Computed values

## IrMgAc3 in Pnma
r²SCAN+rVV10 results
volume per atom: 38 A^3/atom

## CaYCrNbO6 in Pc
r²SCAN results
volume per atom: 12 A^3/atom

## CoMnAl2O6 in R3
r²SCAN+U results
volume per atom: 9 A^3/atom

## In2PtPd in Fm-3m
r²SCAN+rVV10 results
volume per atom: 17 A^3/atom

## ordered Mg0.25Cd0.25Zn0.5BeTe2 in P-4
r²SCAN results
volume per atom: 27 A^3/atom

## Zn3Mg17Y3Ca3Li3H in R3m, without spin polarization
r²SCAN results
volume per atom: 23 A^3/atom

## PtNi2Ti in P4/mmm
r²SCAN results
volume per atom: 13 A^3/atom

## ReTlO4 in Pbcn
r²SCAN+rVV10 results
volume per atom: 18 A^3/atom
lab value: ReTlO4 (P21/c): volume = 18.22 Å³/atom (diffraction)

## CoMgN in P42/mmc
r²SCAN results
volume per atom: 12 A^3/atom

## BiAlTe2 in P-3m1
r²SCAN+rVV10 results
volume per atom: 33 A^3/atom

## Au2MgO4 in C2/c
r²SCAN results
volume per atom: 12 A^3/atom

## Mn5B2As in I4/mcm
r²SCAN results
volume per atom: 11 A^3/atom

## Ti5N4 in P-1
r²SCAN results
volume per atom: 10 A^3/atom

## V2Ni3O8 in P21/c
HSE06 results
volume per atom: 11 A^3/atom
lab value: V2Ni3O8 (Cmce): volume = 10.74 Å³/atom (diffraction)

## Mo2Nb4K2O17 in P-3m1
HSE06 results
volume per atom: 16 A^3/atom

## PtRhSrSi in Cmcm
r²SCAN results
volume per atom: 19 A^3/atom

## vigezzite (Nb2CaO6)
r²SCAN results
volume per atom: 12 A^3/atom
lab value: Nb2CaO6 (Pbcn): volume = 12.41 Å³/atom (diffraction)

## GaCd6Mg24CuS32 in P-43m
r²SCANh results
volume per atom: 23 A^3/atom

## AlB2P3 in Cc
r²SCAN results
volume per atom: 14 A^3/atom

## Cs2TeCl2F4 in C2/c
r²SCAN results
volume per atom: 28 A^3/atom

## NdYC in R-3m
rev-vdW-DF2 results
volume per atom: 24 A^3/atom

## PrTaO4 in P21/c
r²SCAN results
volume per atom: 13 A^3/atom

## Mn5Ge3 in P63/mcm
r²SCAN results
volume per atom: 14 A^3/atom

## GaNaGe in P4/nmm
r²SCAN+rVV10 results
volume per atom: 21 A^3/atom